First-principles data

We ran DFT (PBE) on a sheet of Mg2FeO6 (remark: doubtful: the run may have ended in a false, metastable or unconverged electronic or spin state) and found that its magnetization M is 0.29 μB/atom.
When a two-dimensional structure of GaN is calculated with r2SCAN meta-GGA, the conduction band minimum below the vacuum level is 3.04 eV.
We ran r2SCAN meta-GGA on Y2Ga3AlN6 [Cm] and found that its conduction-band effective mass is 0.30 m_e.
When MnFeP2 [Pmn21] is calculated with PET-OMat-S (machine-learned potential), the mean atomic volume is 11.4 Å3/atom.
When Ga2AlBP4 [Pm] (-1.5% biaxial strain in the (001) plane) is calculated with PET-MAD-S 1.6 (machine-learned potential), the mean atomic volume is 17.6 Å3/atom.
We ran DFT-LDA on SrCaZr2O6 [Imm2] and found that its lowest zone-centre optic mode frequency (negative when imaginary) is -42.98 1/cm, its relative permittivity ε_r (electronic contribution, averaged over directions) is 4.667 and its mean long-wavelength refractive index is 2.160.
We ran DFT (PBEsol) on Ta2NbSi6 [C222] (-3% biaxial strain in the (001) plane) and found that its calculated E_g is 0.00 eV.
We ran PET-OMat-S (machine-learned potential) on MoSiC2 [P3m1] (biaxially strained by +0.75% in the (0001) plane) and found that its mean atomic volume is 11.7 Å3/atom.
We ran DFT (PBE) on SiGe [Pmma] and found that its mean atomic volume is 22.1 Å3/atom.
We ran GFN1-xTB (tight binding) on GeSi4C4Sn [P3m1] (biaxially strained by -1.6% in the (11-20) plane) and found that its density of electronic states g(E) within roughly 0.2 eV on either side of the Fermi level is 0.103 states/eV per atom, its E_strain is 7.298 meV per atom and its average in-plane stress (tensile positive) is -5.586 GPa.
When anatase TiO2 [I41/amd] is calculated with CHGNet 0.3.0+D3(BJ) (machine-learned potential), the mean atomic volume is 11.5 Å3/atom. Experiment gives TiO2 (I41/amd) a volume of 11.17 Å³/atom (diffraction).
We ran DFT (PBEsol) on La3Ga2Al2Cl [Cm] (uniaxially strained by +1.6% along [010]) and found that its a is 11.29 angstrom, its length of lattice vector b is 11.73 angstrom, its c is 8.042 angstrom, its mass density is 5.641 g/cm³, its ⟨d_NN⟩ is 2.780 angstrom and its shortest Cl nearest-neighbour distance is 2.822 angstrom.